First-principles data

1. CaGeN2 (I-42d, tetragonal): PBE+D3(BJ) volume 13.2 Å³ per atom
2. GeSi5C5Sn (P3m1), Bi substituting for Si (site 1 of 5), 1 in 20: r2SCAN+rVV10 (remark: doubtful: it includes the strain energy of another functional's geometry) substitution energy 5.24 eV
3. yttrium scandium aluminum nitride YScAlN3 (P3m1, trigonal), (11-20) facet, slab thickness = 4.8 Å: PBEsol electron affinity 2.86 eV
4. InGa2P3 (P3m1), Sn substituting for Ga (site 1 of 2), 1 in 8: vdW-DF-cx (remark: doubtful: it includes the strain energy of another functional's geometry) substitution energy 1.42 eV
5. MoSeTe (P3m1, trigonal), 2D sheet, layer count 2: HSE06 (remark: doubtful) electron affinity 4.68 eV
6. ordered Al0.75In0.25N(010) (Cm, monoclinic), slab thickness = 6.4 Å: HSE06 theoretical band gap 2.90 eV
7. BN, 2D sheet: r2SCAN electron affinity 0.80 eV
8. Si4CGe3 (R3m), In substituting for Si (next to 4 Ge), 25% In: LDA density of states within about 0.4 eV of the Fermi level 0.183 states/eV per atom
9. antifluorite K2Se: PBEsol shear modulus (Hill average) 8.83 GPa, Young's modulus (Hill average) 22.68 GPa, elastic constant C11 31.02 GPa, elastic constant C12 10.83 GPa, elastic constant C44 8.10 GPa
10. zirconium sulfide ZrS2 (Pca21, orthorhombic): r2SCAN volume 20.2 Å³ per atom
11. AlCu (R-3m), (11-20) surface, 6.9 Å film: LDA density of states within about 0.2 eV of the Fermi level 0.346 states/eV per atom
12. Cs2SnI6 double perovskite: PBE volume 48.5 Å³ per atom [experiment: volume = 43.67 Å³/atom (293 K, diffraction)]
13. zirconium chloride ZrCl4 (P2/c, monoclinic): PET-MAD-S 1.6+D3(BJ) (machine-learned potential) volume 27.4 Å³ per atom [experiment: volume = 27.82 Å³/atom (diffraction)]
14. ordered InSe0.75S0.25 (Cm, monoclinic), 2D sheet, layer count 2: LDA (remark: doubtful) electron affinity 4.84 eV
15. C11b NbSi2(100), slab thickness = 8.2 Å: PBE work function 4.45 eV [experiment: NbSi2 (P6222): work function = 4.19 eV (298 K)]
16. CuAu-ordered GaAs0.5Sb0.5 (P-4m2, tetragonal): r2SCAN theoretical widest gap near the Fermi level 0.260 eV, theoretical gap between filled and empty levels 0.260 eV [experiment: GaAs0.5Sb0.5 (alloy, F-43m): band gap = 0.81 eV]